First-principles data

We ran HSE03 on In5N8Y3 (#35) and found that its calculated direct band gap is 1.927 eV.
Experiment gives unstrained O2Si (P3221) a volume of 12.58 Å³/atom (298 K, diffraction). We ran non-SCC DFTB (tight binding) on O2Si (#5) (-3% uniaxial deformation along [010]) and found that its volume per atom is 16.0 Å^3/atom.
When FMn2N (#166) is calculated with r²SCAN (remark: not the ground state; doubtful), the formation energy is -1.09 eV/atom.
We ran GGA-PBEsol on a nanosheet of NiO and found that its total magnetic moment per atom is 0.53 Bohr magnetons per atom.
We ran r²SCAN on ordered Hg0.5Cd0.5S0.75Se0.25 (#156) (-1.5% equibiaxial strain in (11-20)) and found that its a-axis lattice constant is 4.197 angstrom, its cell length c is 13.59 angstrom, its mass per unit volume is 6.317 g/cm³, its mean nearest-neighbour distance is 2.563 angstrom, its shortest S–X distance (X in the first shell) is 2.547 angstrom and its longest S–neighbour distance in the first coordination sphere is 2.574 angstrom.
We ran revPBE on a nanosheet of NbSe2 and found that its workfunction is 5.44 eV.
We ran PBE+D3 on Ga2SeTe2 (#166) and found that its DOS within ~0.2 eV of EF is 0.388 states/eV per atom.
When CuIn5Se8 (#216) is calculated with r2SCAN+D4, the DOS within ~0.4 eV of EF is 0.269 states/eV per atom.
We ran HSE06@PBE on ordered Hf0.5Zr0.5GeO4 (#82) (+1% equibiaxial strain in (001)) and found that its calculated direct band gap is 5.847 eV.
We ran PET-OMat-S (machine-learned potential) on Ga2InSb4Ti (#25) and found that its frequency of the lowest Γ-point optical mode (negative values denote imaginary frequencies) is 26.32 cm⁻¹.
When Cd3ZnS4 (Cm) (+2.4% uniaxial strain along [100]) is calculated with HSE06@PBE, the calculated direct band gap is 2.138 eV.
We ran GGA-PBEsol on Al2MnTe4 (#42) (-2.4% equibiaxial strain in (001)) and found that its longest Te–neighbour distance in the first coordination sphere is 2.657 angstrom.
In the lab, NSc (Fm-3m) shows a highest zone-centre phonon of 340.7 cm⁻¹ (film, spectroscopic ellipsometry). When layered hexagonal NSc (-2% uniaxial deformation along [0001]) is calculated with GGA-PBEsol (remark: without LO-TO splitting), the maximum zone-center phonon frequency (no LO-TO splitting) is 527 cm⁻¹.
When unstrained Ni3Pb2Se2 (R-3m) is measured, the volume is 18.59 Å³/atom (diffraction). We ran GGA-PBE on shandite-type Ni3Pb2Se2 (#166) (-1.5% equibiaxial strain in (10-10)) and found that its volume per atom is 19.6 Å^3/atom.
We ran PW91 on FeNiSn2 (P6/mmm) (at 3 GPa) and found that its DOS within ~0.4 eV of EF is 0.672 states/eV per atom, its DOS spin polarization near EF is -14.79 % and its maximum spin magnetic moment on a single atom is 1.936 μ_B.
When LiNbS3 (#161) is calculated with SevenNet-0+D3(BJ) (machine-learned potential), the volume per atom is 18.8 Å^3/atom.
We ran GGA-PBE on AlCuNi (#8) (+2.4% uniaxial deformation along [001]) and found that its volume per atom is 12.4 Å^3/atom.
We ran PBE0 on Cl2N2SnTi (#25) and found that its calculated bandgap energy is 3.06 eV.
When Sn2Sr (#212) is calculated with PET-MAD-S 1.6 (machine-learned potential) (remark: without LO-TO splitting), the maximum zone-center phonon frequency (no LO-TO splitting) is 180 cm⁻¹.
When Cu4HN (#215) (+2.4% (001) biaxial strain, out-of-plane dimension fixed) is calculated with GGA-PBEsol, the mean nearest-neighbour distance is 1.689 angstrom, the shortest N–X distance (X in the first shell) is 1.858 angstrom and the longest N–neighbour distance in the first coordination sphere is 1.858 angstrom.
When LiPdIn2 (Fm-3m) is calculated with MACE-MPA-0 (machine-learned potential) (remark: without LO-TO splitting), the maximum zone-center phonon frequency (no LO-TO splitting) is 287 cm⁻¹.
In experiments on Co2LaP2 (I4/mmm), the ordered moment is 0.46 μB (single crystal, for Co, 2 K, spontaneous magnetisation per Co). We ran GGA-PBE on ThCr2Si2-type Co2LaP2 and found that its DOS within ~0.2 eV of EF is 0.708 states/eV per atom, its DOS spin polarization near EF is 35.08 %, its maximum spin magnetic moment on a single atom is 0.448 μ_B, its Drude ħω_p (rms average over x, y and z) is 3.860 eV, its ab-plane unscreened plasma frequency is 3.841 eV and its unscreened plasma frequency along c is 3.897 eV.
When ordered Sc0.4Ga0.4Al0.2N (#119) is calculated with GGA-PBEsol, the mass per unit volume is 4.410 g/cm³, the mean nearest-neighbour distance is 1.976 angstrom, the a-axis lattice constant is 3.260 angstrom, the cell length c is 23.12 angstrom and the average Sc-site bond length (4 nearest neighbors) is 2.066 angstrom.
We ran r2SCAN+rVV10 on NbTi2Se6 (C2/m) and found that its DOS within ~0.2 eV of EF is 0.410 states/eV per atom.
When Ag3Eu (#225) is calculated with LDA (remark: doubtful), the DOS within ~0.2 eV of EF is 0.944 states/eV per atom and the DOS spin polarization near EF is 63.28 %.
We ran LDA on a nanosheet of CaH2O2 (under an in-plane biaxial strain of +1.5%) and found that its EA is 0.79 eV.
When TiHf2C2N (P3m1) is calculated with revPBE, the formation energy is -1.17 eV/atom.
We ran PET-OMat-S+D3(BJ) (machine-learned potential) on LaScBr4Cl2 (Pm) (-0.75% uniaxial strain along [001]) and found that its elastic strain energy is 1.579 meV/atom and its uniaxial stress (+ tensile, − compressive) is 0.039 GPa.
When KBiHf2O6 (Amm2) (+1.5% biaxial strain in the (100) plane, other dimensions held) is calculated with GGA-PBEsol, the hole effective mass mh* harmonically averaged over directions is 1.786 m_e and the average in-plane stress (tensile positive) is 4.644 GPa.
When MgO3Si (R-3) is measured, the highest zone-centre phonon is 802 cm⁻¹ (powder, 293 K, Raman spectroscopy). We ran GGA-PBEsol on akimotoite (MgO3Si) (remark: without LO-TO splitting) and found that its maximum zone-center phonon frequency (no LO-TO splitting) is 773 cm⁻¹.
We ran GGA-PBEsol on AlGaNSb (#156) and found that its mass per unit volume is 5.382 g/cm³, its mean nearest-neighbour distance is 2.106 angstrom, its a-axis lattice constant is 3.134 angstrom, its cell length c is 8.432 angstrom and its average Ga-site bond length (3 nearest neighbors) is 1.942 angstrom.
When ordered AlAs0.4Sb0.6 (#119) (+0.5% equibiaxial strain in (001)) is calculated with SevenNet-l3i5 (machine-learned potential), the elastic strain energy is 0.291 meV/atom and the average in-plane stress (tensile positive) is 0.331 GPa.